Mg4Zn3O7 [I4/mmm]
functional: OFR2
direction-averaged hole mass mh (harmonic mean): 0.847 m_e

CIr3Sc [Pm-3m, #221]
functional: DFT-PBEsol
bulk modulus K: 278 GPa

CdMn2O6Ti [R3, #146]
functional: PBEsol+DMFT
calculated band gap: 2.58 eV

Bi3Cd2SbSi2 [C2, #5]
functional: SevenNet-l3i5 (machine-learned potential)
bulk modulus K: 34 GPa

cubic perovskite CsMgCl3 [Pm-3m]
functional: HSE06+BSE
binding energy Eb of the lowest-energy direct exciton: 0.724 eV
E_opt (first bright exciton): 4.969 eV
n(589 nm) with excitonic effects: 1.848

L12 NbRu3
functional: MACE-MPA-0 (machine-learned potential)
atomic volume: 15.1 Å³/atom

AuPt3 [I4/mmm, #139]
functional: EAM (force field)
atomic volume: 15.5 Å³/atom

zircon-type LuVO4 [I41/amd], +2.4% uniaxial strain along [001]
functional: DFT (LDA)
calculated band gap: 2.78 eV
expt.: unstrained LuVO4 (I41/amd): band gap 3.76 eV (optical absorption)

ordered Sn0.8Ge0.2Te [I4, #79]
functional: DFT-PBEsol
formation energy per atom: -0.24 eV/atom

Al2BPAs2 [P3m1], at 3 GPa
functional: DFT-r2SCAN
cell parameter a: 3.712 angstrom
c lattice constant: 9.314 angstrom
mass density: 3.669 g cm⁻³
⟨dNN⟩: 2.231 angstrom
shortest center-to-vertex distance in the P coordination polyhedron: 2.222 angstrom
maximum distance from P to its first-shell neighbors: 2.341 angstrom

Sc2AsSe [C2/m]
functional: DFT (LDA)
atomic volume: 19.2 Å³/atom

Al2GaTe3 [C2/m, #12]
functional: HSE06+D3(BJ)
bulk modulus K: 29 GPa

D022-Mn3Ga [I4/mmm], -2% uniaxial strain along [001]
functional: DFT-PBEsol
atomic volume: 11.9 Å³/atom

Bi2CaF10Sr [C2, #5]
functional: DFT-PBEsol
remark: doubtful: the cell and its end members may not have kept one structure
mixing energy relative to SrBiF5 and CaBiF5 in the C2/c structure: 2.066 meV per atom

Sc2TiInO [P4/mmm]
functional: DFT-r2SCAN
atomic volume: 16.7 Å³/atom

Au3BiSb2Sn6 [C2/m, #12]
functional: PET-OMat-S (machine-learned potential)
lowest q = 0 optical phonon frequency ν_opt (minus sign if imaginary): 46.32 1/cm

NbV2Al3 [C2/m]
functional: DFT-PBEsol
bulk modulus K: 154 GPa

GeMg6O8 [Fm-3m, #225]
functional: DFT-PBEsol
atomic volume: 9.9 Å³/atom

CoGe4Mn2NiY2 [C222, #21]
functional: MACE-MPA-0 (machine-learned potential)
Hill shear modulus: 52.54 GPa
VRH Young's modulus: 133.7 GPa
Poisson's ratio (Voigt–Reuss–Hill average): 0.273
longitudinal wave speed cL in a polycrystal: 4.944 km/s
transverse elastic wave velocity in the polycrystal: 2.765 km/s
Debye temperature ΘD from the average sound velocity: 357.7 K

ordered Al0.75Ga0.25O [P1, #1], -2.4% uniaxial deformation along [001]
functional: DFT-r2SCAN
calculated min. direct gap: 3.093 eV

C5Si3TiW [P3m1, #156]
functional: BLYP+SOC
N(E) within ~0.2 eV of EF: 0.326 states/eV per atom

Ga4SrZn [P6/mmm, #191]
functional: HISS
remark: without LO-TO splitting
highest phonon wavenumber at q = 0 (without LO–TO splitting): 187 1/cm

AgCo4Sn [F-43m, #216]
functional: DFT-r2SCAN
remark: doubtful
atomic volume: 13.7 Å³/atom

AlAs8Ca6Ga3 [P1, #1]
functional: DFT-PBEsol
atomic volume: 23.7 Å³/atom

CsErS2 [R-3m, #166], (0001) plane strained biaxially by +2.4%
functional: DFT-r2SCAN
atomic volume: 29.7 Å³/atom

MoSe3TeZr [P3m1, #156], (0001) plane strained biaxially by -0.5%
functional: TPSS
N(E) within ~0.2 eV of EF: 0.416 states/eV per atom

Al4RuTi [Cmmm, #65]
functional: MS1
N(E) within ~0.2 eV of EF: 0.333 states/eV per atom

CuMn2Pd3 [P4/mmm, #123]
functional: WC
magnetic moment: 0.00 μB per atom

InSnTe [R-3m, #166]
functional: r2SCAN0+SOC
calculated min. direct gap: 0.860 eV

MgSbSr [I4/mmm, #139], lattice fixed to that of CaMgSb
functional: PET-OMat-S (machine-learned potential)
remark: without LO-TO splitting
highest phonon wavenumber at q = 0 (without LO–TO splitting): 250 1/cm

Cl2Cs2K2O [I4/mmm, #139]
functional: SevenNet-l3i5 (machine-learned potential)
C44: 7.34 GPa
Poisson's ratio (Voigt–Reuss–Hill average): 0.273
longitudinal wave speed cL in a polycrystal: 3.199 km/s
transverse elastic wave velocity in the polycrystal: 1.789 km/s
Debye temperature ΘD from the average sound velocity: 181.9 K

CdO4Se [Pmn2_1, #31]
functional: PET-OMat-S (machine-learned potential)
atomic volume: 14.5 Å³/atom